DFT results

crystal & symmetry & system & method & remark & result & experiment \\
\hline
Ba$_2$ZrTiO$_6$ & P4/mmm & - & PBE & - & volume 14.0 Å³/atom & - \\
rock-salt RbH & Fm-3m & - & PBEsol & - & calculated band gap 2.68 eV & optical gap 4.91 eV (at an unstated temperature, by optical transmission) \\
CaC$_2$-II & C2/c & - & r²SCAN & doubtful: it includes the strain energy of another functional's geometry & energy relative to the I4/mmm structure -4.00 meV/atom & - \\
PbCdSe$_2$ & R3m & - & LDA & - & calculated band gap 0.89 eV & - \\
AlN & Pa$\bar{3}$ & - & WC & - & calculated smallest direct gap 2.311 eV & AlN (F-43m): smallest direct gap 5.93 eV (film, spectroscopic ellipsometry) \\
LiInO2 & I41/amd & +1.2% biaxial strain in the (001) plane & PBEsol & - & lattice constant a 4.391 Å; lattice constant c 9.106 Å; density 5.816 g/cm³; mean distance to the nearest neighbour 2.171 Å; shortest distance from Li to its first shell of neighbours 2.199 Å; longest distance from Li to its first shell of neighbours 2.391 Å & unstrained LiInO2 (tetragonal, α-LiFeO2 type, I41/amd): a = 4.316, c = 9.347 Å (X-ray diffraction) \\
Si2CGe & Pm & - & PW91 & - & volume 16.0 Å³/atom & - \\
CdPbSSe & P3m1 & - & MACE-MPA-0 (machine-learned potential) & - & volume 32.7 Å³/atom & - \\
BaPtP & P2$_1$3 & -3% uniaxial deformation along [111] & PET-OMAD-S (machine-learned potential) & - & energy relative to the unstrained cell 6.390 meV/atom; uniaxial stress, positive in tension -2.918 GPa & - \\
rutile GeO$_2$ & P4$_2$/mnm & -1.5% uniaxial deformation along [001] & HSE06@PBE & - & calculated smallest direct gap 3.593 eV & unstrained GeO2 (rutile, P42/mnm): optical gap 5.35 eV (direct-allowed transition) \\
RbLiS & P4/nmm & - & PBEsol+D3(BJ) & - & electron effective mass 0.32 m_e & - \\
Ru & Fm-3m & - & LDA (VWN) & - & density of states within about 0.2 eV of the Fermi level 1.099 states/eV per atom; mean Fermi velocity 6.702 10⁵ m/s & - \\
Zr$_4$AlCd & P$\bar{6}$m2 & - & PET-OMAD-S (machine-learned potential) & - & shear modulus (Hill average) 38.75 GPa; Young's modulus (Hill average) 102.6 GPa; elastic constant C11 154.2 GPa; elastic constant C12 92.34 GPa; elastic constant C13 51.50 GPa; elastic constant C33 172.7 GPa & - \\
TaP & P$\bar{6}$m2 & -2.25% equibiaxial strain in (11$\bar{2}$0) & r2SCAN+rVV10 & - & density of states within about 0.2 eV of the Fermi level 0.144 states/eV per atom & - \\
Ga6P5As & Cm & - & GFN1-xTB (tight binding) & - & bulk modulus 67 GPa & - \\
ZrMoN2 & P-3m1 & -4.5% biaxial strain in the (0001) plane & PET-OMAD-S (machine-learned potential) & - & volume 10.1 Å³/atom & - \\
BaTi$_2$O$_5$ & C2/m & -3% equibiaxial strain in (001) & r²SCAN & - & hole mass (harmonic mean over directions) 5.550 m_e & - \\
ScZnInO$_4$ & R3m & +2.25% equibiaxial strain in (11$\bar{2}$0) & MACE-MPA-0 (machine-learned potential) & - & energy relative to the unstrained cell 8.092 meV/atom; mean in-plane stress, positive in tension 4.404 GPa & - \\
Cu$_6$InBi & Pmm2 & - & PBE+D3 & doubtful: it includes the strain energy of another functional's geometry & formation energy 0.07 eV/atom & - \\
CrSBr & Pmmn & - & LDA & - & largest spin moment on one atom 2.663 μB & ordered moment 3.09 μB (orthorhombic FeOCl-type, for Cr, 1.8 K, neutron powder diffraction) \\
Hf2MoCN2 & Imm2 & - & PET-OMat-S (machine-learned potential) & - & volume 11.4 Å³/atom & - \\
TiS2 & P-3m1 & on the lattice of SnS2 & PBE & - & calculated band gap 0.26 eV & TiS2 (P-3m1): band gap 0.3 eV (give or take 0.1, an indirect gap, at an unstated temperature, by angle-resolved photoemission, on a nearly stoichiometric sample) \\
BeCu$_4$O$_6$ & R$\bar{3}$m & - & PBEsol & - & spin polarisation near the Fermi level -26.10 % & - \\
ordered Hf$_{0.25}$Zr$_{0.75}$O$_2$ & Amm2 & +1% equibiaxial strain in (010) & r²SCAN & - & hole mass (harmonic mean over directions) 1.289 m_e; energy relative to the unstrained cell 1.736 meV/atom; mean in-plane stress, positive in tension 2.761 GPa & - \\